DFT results

## dialuminum trisulfide [R-3, rhombohedral]
PBEsol results
mean atomic volume: 17.5 Å³/atom

## In1 N1 Sc2 Y1 [P4/mmm, tetragonal], -0.75% [110] uniaxial strain
HSE06 results
remark: without LO-TO splitting
maximum zone-center phonon frequency (no LO-TO splitting): 474 cm^-1

## karelianite (divanadium trioxide)
PBEsol+DMFT results
largest long-lived d-shell local moment in the paramagnetic state: 1.614 Bohr magnetons
largest unscreened (instantaneous) d-shell local moment: 2.057 Bohr magnetons
mass enhancement m*/m: 4.808

## Ga4 S4 Se1 Te1 [Imm2, orthorhombic]
LDA results
me*: 0.38 m_0

## WC-type zirconium monotelluride
rev-vdW-DF2 results
remark: without LO-TO splitting
maximum zone-center phonon frequency (no LO-TO splitting): 204 cm^-1

## C1 N1 [Pnnm, orthorhombic]
PBEsol results
formation enthalpy: 0.22 eV atom⁻¹

## Al1 Lu1 [Pm-3m, cubic], -1.6% [001] uniaxial strain
SCAN+rVV10 results
average DOS within approximately ±0.2 eV of the Fermi level: 0.354 states/eV per atom
avg. Fermi velocity vF: 6.736 10⁵ m/s
E_strain: 1.181 meV/atom
uniaxial stress (tension positive): -0.663 GPa

## In3 Pd2 Pt1 [P-3m1, trigonal]
HSE12s results
average DOS within approximately ±0.2 eV of the Fermi level: 0.244 states/eV per atom

## PdNi2AgIn2 [Cmmm]
HSE03 results
calculated energy band gap: 0.00 eV

## Mg4GeSe2S3 [Cm]
PET-OMAD-S (machine-learned potential) results
G_VRH: 44.82 GPa
VRH Young's modulus: 110.3 GPa
highest phonon frequency at q = 0 for the cell used in the calculation: 281.1 cm^-1
ΔE_mix vs. I4 Mg4GeS5 and I4 Mg4GeSe5: 7.623 meV/atom
νH: 0.231
isotropic aggregate VP: 5.864 km s⁻¹

## Cs1 Mg1 Sb1 [P4/nmm, tetragonal]
PBEsol results
mean atomic volume: 35.1 Å³/atom

## Cd1 Mg2 O5 Zn2 [R3m, rhombohedral]
MACE-MPA-0 (machine-learned potential) results
G_VRH: 37.25 GPa
VRH Young's modulus: 100.2 GPa
elastic stiffness c11: 166.9 GPa
elastic stiffness c12: 76.12 GPa
elastic stiffness c13: 70.07 GPa
elastic stiffness c33: 211.2 GPa

## Al3 As3 In1 P1 [Pmm2, orthorhombic], -1% [010] uniaxial strain
r2SCAN results
remark: without LO-TO splitting
maximum zone-center phonon frequency (no LO-TO splitting): 424 cm^-1

## Al1 Cu1 La1 [P4/nmm, tetragonal]
PBEsol results
calculated energy band gap: 0.00 eV

## lead niobate [C2/m, monoclinic]
MACE-MPA-0 (machine-learned potential) results
mean atomic volume: 15.6 Å³/atom
measured: PbNb2O6 (R3m): volume = 13.62 Å³/atom (diffraction)

## Mo2 O6 Ti1 V1 [R3, rhombohedral]
PET-OMat-S (machine-learned potential) results
remark: doubtful: the cell is unstable against strain in DFT
B0: 165 GPa

## Hg3 Se1 Sn1 Te3 [P4/mmm, tetragonal]
PET-OMAD-S (machine-learned potential) results
G_VRH: 18.26 GPa
VRH Young's modulus: 49.19 GPa
elastic stiffness c11: 74.22 GPa
elastic stiffness c12: 50.53 GPa
elastic stiffness c13: 34.30 GPa
elastic stiffness c33: 95.51 GPa

## stannite Ag2CoSnS4, +1.6% biaxial strain in (100), no Poisson relaxation
PBEsol+DMFT results
largest long-lived d-shell local moment in the paramagnetic state: 2.848 Bohr magnetons
largest unscreened (instantaneous) d-shell local moment: 2.885 Bohr magnetons

## Ni1 Pt1 Sb2 [P-3m1, trigonal]
SevenNet-0 (machine-learned potential) results
B0: 123 GPa

## Co1 P1 Rh1 [F-43m, cubic]
MACE-MPA-0 (machine-learned potential) results
G_VRH: 84.40 GPa
VRH Young's modulus: 225.2 GPa
elastic stiffness c11: 420.5 GPa
elastic stiffness c12: 128.6 GPa
elastic stiffness c44: 57.51 GPa
νH: 0.334

## Ni2 Pd1 Sn1 [P6_3/mmc, hexagonal]
HSEsol results
average DOS within approximately ±0.2 eV of the Fermi level: 0.390 states/eV per atom

## Cd2 O5 Zn3 [Imm2, orthorhombic]
HSE06 results
calculated energy band gap: 1.61 eV
measured: Cd0.4Zn0.6O (alloy, wurtzite, P63mc): optical gap = 2.95 eV (direct, electrodeposited polycrystalline film, optical transmission)

## Li1 S2 Y1 [I4_1/amd, tetragonal], (001) in-plane biaxial strain of -0.8%
mBEEF results
mean atomic volume: 20.5 Å³/atom

## Cu1 Sr2 Zn1 [Amm2, orthorhombic], at the lattice parameters of Sr2IrZn
vdW-DF2 results
average DOS within approximately ±0.2 eV of the Fermi level: 0.642 states/eV per atom
avg. Fermi velocity vF: 4.149 10⁵ m/s

## At1 H2 Na3 [I4/mmm, tetragonal]
r2SCAN results
lattice parameter a: 4.583 Å
lattice constant c: 12.06 Å
D_calc: 3.683 g/cm3
average nearest-neighbor distance: 2.496 Å
average distance d_avg from Na to the 2 nearest atoms: 2.369 Å

## Al3 Li2 Sr1 [P6/mmm, hexagonal]
r2SCAN results
lowest zone-centre optic mode frequency (negative when imaginary): 114.0 cm^-1

## Nb1 S8 Ta2 V1 [Pmm2, orthorhombic]
rVV10 results
average DOS within approximately ±0.4 eV of the Fermi level: 0.539 states/eV per atom
spin polarization near the Fermi level: -10.88 %
maximum site-projected spin moment: 1.107 Bohr magnetons

## Hg3 Se1 Te2 [I-4m2, tetragonal], -2.25% uniaxial deformation along [100], cell otherwise fixed
BEEF-vdW results
calculated energy band gap: 0.00 eV

## ZnAl2SeS3 [Cm]
r2SCAN+D3(BJ)-ATM results
calculated Eg^dir: 3.168 eV

## C1 Pb1 Si4 [Imm2, orthorhombic], -1.2% [010] uniaxial strain
HSE06 results
remark: without LO-TO splitting
maximum zone-center phonon frequency (no LO-TO splitting): 663 cm^-1

## Br2 I4 Na2 Pt1 [P-1, triclinic]
HSE06+D3(BJ) results
mean atomic volume: 30.7 Å³/atom

## BeZn2Te3 [P3m1], at 1.5 GPa
LDA+U results
lowest zone-centre optic mode frequency (negative when imaginary): 39.02 cm^-1